WMo3Ru4 (P-6m2) by r²SCAN → volume per atom 14.6 Å3/atom
ordered Ba0.25Sr0.5Ca0.25Se (P2/m), uniaxial strain ∥ [100]: -1% by PET-OMAD-S+D3(BJ) (machine-learned potential) → E(ε) − E(0) 0.516 meV per atom, uniaxial stress (tension positive) -0.568 GPa
ordered BaFeRhSb0.5As1.5 (C2) by MS-B86bl → ΔE_f -0.61 eV atom⁻¹
TiSi3C4 (P3m1), at 5 GPa by r²SCAN → a-axis lattice constant 3.102 Å, unit cell dimension c 10.32 Å, ρ 3.478 g/cm³, mean nearest-neighbour (NN) spacing 1.892 Å, shortest bond length from Si to its first coordination sphere 1.865 Å, distance from Si to its farthest first-shell neighbor 1.893 Å
Ti4TaV3C4 (R3m) by HSE → electronic DOS in a window of about ±0.4 eV centered on the Fermi energy 0.514 states/eV per atom
eta-AuSn4 (Ccce), uniaxial strain ∥ [100]: +1.5% by r²SCAN → volume per atom 25.6 Å3/atom; vs measured: unstrained AuSn4 (Aea2): volume = 24.84 Å³/atom (diffraction)
LuSeCl (F-43m) by r²SCAN → m_e* 0.50 m_0
Pd7Te (Fm-3m) by r²SCAN → ΔE_f -0.12 eV atom⁻¹